cubic FeNiAl2 (Fm-3m); r2SCAN; E_form -0.45 eV/atom; vs experiment: AlFe0.5Ni0.5 (alloy, Pm-3m): formation enthalpy -89 kJ/mol (high-temperature direct synthesis calorimetry)
monoclinic LiCm2IrO6 (P2_1/c); r2SCAN; E_form -2.46 eV/atom